Simulation summary

Formula & Symmetry & Theory & Volume [Å^3/atom] & observed \\
\hline
K3C4S & R-3m & PBEsol & 24 & - \\
vanadium phosphorus trisulfide & C2/m & r2SCAN+rVV10 & 19 & - \\
LaScO3 & I4/mcm & r2SCAN & 13 & LaScO3 (Pnma): volume = 13.31 Å³/atom (diffraction) \\
yttrium antimonide & P$\bar{6}$m2 & r2SCAN & 31 & YSb (Fm-3m): volume = 29.28 Å³/atom (diffraction) \\
Pt$_2$SiS$_6$ & P$\bar{3}$1m & r2SCAN+rVV10 & 19 & - \\
bismuth pyrotitanate & Fd$\bar{3}$m & r2SCAN+rVV10 & 12 & - \\
Na2InIrS4 & R-3m & r2SCAN & 19 & - \\
TbReCo & P3m1 & r2SCAN & 17 & - \\